DFT results

compound & symmetry & case & theory & remark & ionization potential [eV] & observed \\
\hline
(11$\bar{2}$0)-oriented rhombohedral ordered ZnSe$_{0.5}$Te$_{0.5}$ surface & R3m, No. 160 & 8.4 Å film & HSE06@PBE & - & 6.0 & - \\
(010)-oriented monoclinic ordered In$_{0.75}$Ga$_{0.25}$Sb surface & Cm, No. 8 & 4.6 Å film & r²SCAN & - & 5.0 & - \\
CdCl2-type cadmium dibromide & - & sheet, 2 layers & r²SCAN+D3(BJ) & - & 7.6 & - \\
(11$\bar{2}$0)-oriented rhombohedral MgCdZn$_3$S$_5$ surface & R3m, No. 160 & 5.8 Å film & LDA & - & 6.3 & - \\
1T-hafnium(IV) sulfide & P$\bar{3}$m1, No. 164 & sheet, 1 layer & HSE06 & - & 6.9 & - \\
As2Te3 & C2/m & sheet, 1 layer & PBEsol+D3 & - & 4.8 & - \\
(0001)-oriented rhombohedral GaAlO$_3$ surface & R$\bar{3}$, No. 148 & 17.9 Å film & r²SCAN & - & 6.9 & - \\
alpha-zirconium nitride bromide & - & sheet, 2 layers & PBE+D3(BJ) & - & 6.4 & - \\
boron monoarsenide & - & Ge on the B site in a sheet, 1 in 16 & PBEsol & doubtful & 5.0 & - \\
(001)-oriented rutile germanium(IV) oxide surface & - & 5.8 Å film & HSE06@PBE & - & 9.5 & - \\
CrSiTe3 & - & sheet & LDA+U & - & 5.3 & - \\
Al2O3 & - & (0001) film, about 9 Å thick & PBE & - & 6.6 & - \\
3R-tungsten(IV) sulfide & - & sheet, 2 layers & HSE06@PBE & doubtful & 5.4 & WS2 (R3m): ionisation energy 5.74 eV (film, 1 layer) \\
monoclinic ordered Sn$_{0.5}$Ge$_{0.5}$Se & P2$_1$/m, No. 11 & sheet, 4 layers & HSE06@PBE & - & 4.9 & - \\
CdI2-type GeI2 & P-3m1 & sheet, 1 layer & HSE06@PBE & - & 6.2 & - \\
ordered Mg$_{0.2}$Zn$_{0.8}$S & - & (11-20) film, about 8 Å thick (on the ordered crystal's own axes) & revPBE & - & 6.1 & - \\
(100)-oriented PbFCl-type BaFI surface & - & 6.9 Å film & PBE & - & 4.5 & - \\
alpha-germanium(II) selenide & - & sheet, 4 layers & WC & - & 4.6 & GeSe (orthorhombic (GeS-type, Pnma)): ionisation energy 5.47 eV (photoemission) \\
ordered Mg$_{0.5}$Cd$_{0.5}$Cl$_2$ & - & sheet & PBEsol & - & 7.9 & - \\
(110)-oriented NaCl-type lithium iodide surface & - & 6.3 Å film & PBEsol & - & 5.5 & LiI (Fm-3m): ionisation energy 7.3 eV (photoemission threshold) \\
α-dibismuth triselenide & - & sheet, 1 layer & r²SCAN+D4 & - & 6.2 & - \\
4H-stannic sulfide & - & sheet, 4 layers & r²SCAN+D3(BJ) & - & 6.9 & SnS2 (P-3m1): ionisation energy 6.44 eV (single crystal, 300 K, slight surface contamination, possible band bending, XPS) \\
(11$\bar{2}$0)-oriented trigonal ordered In$_{0.25}$Al$_{0.75}$N surface & P3m1, No. 156 & 6.4 Å film & r²SCAN & - & 5.5 & - \\
MoSSe & - & P on the S site in a sheet, under +1% of biaxial strain in its plane, 1 in 12 & PBEsol & doubtful & 5.2 & - \\
(111)-oriented cubic red copper oxide surface & Pn$\bar{3}$m, No. 224 & 12.2 Å film & HSEsol & - & 5.7 & ionisation energy 5.78 eV ((111) face, 90 K, 6 eV laser photoemission) \\
(11$\bar{2}$0)-oriented trigonal LiCuClBr surface & P3m1, No. 156 & 7.8 Å film & PBEsol & - & 5.3 & - \\
(10$\bar{1}$0)-oriented trigonal Mg$_2$CdZn$_3$O$_6$ surface & P31m, No. 157 & 14.9 Å film & PBEsol & - & 5.7 & - \\
(100)-oriented tetragonal Cd$_2$ZnSe$_3$ surface & I$\bar{4}$m2, No. 119 & 4.3 Å film & TPSS & - & 5.7 & - \\
(11$\bar{2}$0)-oriented rhombohedral CdZnSSe surface & R3m, No. 160 & 10.0 Å film & HSE06@PBE & - & 6.3 & - \\
ZrSnS$_4$ & - & sheet & RPBE & - & 6.6 & - \\
(11$\bar{2}$0)-oriented trigonal ordered In$_{0.5}$Al$_{0.5}$Sb surface & P3m1, No. 156 & 4.5 Å film & PBE & - & 5.2 & - \\
δ-GaSe & P63mc & sheet, 2 layers & LDA & - & 5.5 & GaSe (P-6m2): ionisation energy 5.4 eV (ultraviolet photoemission in ultrahigh vacuum) \\